CuZr2 [I4/mmm], Au substituting for Cu, 1 in 9 / DFT (LDA) / N(E) within ~0.4 eV of EF: 0.712 states/eV per atom
LaCu2In, (110) film, about 7 Å thick, with Sc for the outermost In / revPBE / E_vac − EF: 2.35 eV
Pd₂Si (dipalladium silicide) [P31m], Al-for-Si substitution (site 2 of 2), 1-in-9 replacement / DFT-r2SCAN / N(E) within ~0.4 eV of EF: 0.244 states/eV per atom
cotunnite-type CaH2 [Pnma] / PET-MAD-S 1.6+D3(BJ) (machine-learned potential) / mean atomic volume: 11.5 Å^3/atom [expt.: volume 11.98 Å³/atom (diffraction)]
In₂SeTe [R3m] / r²SCAN+D3(BJ) / hole effective mass mh* harmonically averaged over directions: 0.193 m_e
PdAs2 [I4/mmm], neutral As interstitial, 27-atom cell / PBE+D3(BJ) / largest displacement of a host atom: 1.901 Å
FeNiGe2 [Pmn21] / PET-OMat-S (machine-learned potential) / lowest optical-branch frequency at the BZ center (negative for an imaginary mode): 106.8 cm^-1
HfSe₄Zr [I4̄m2] / MACE-MPA-0+D3(BJ) (machine-learned potential) / formation energy per atom: -1.19 eV/atom
Hg₂SeTe [P3m1] / PET-MAD-S 1.6 (machine-learned potential) / mean atomic volume: 32.7 Å^3/atom
CdCuS₂(112̄0) surface [P3m1], 5.7 Å thin film / DFT-PBEsol / theoretical Eg: 0.00 eV
Al₃Ru₂ [I4/mmm] / optB88-vdW / N(E) within ~0.4 eV of EF: 0.306 states/eV per atom
C2As2Te [P-3m1], sheet, 1 layer / PBEsol+D3(BJ) / formation energy per atom: 0.93 eV/atom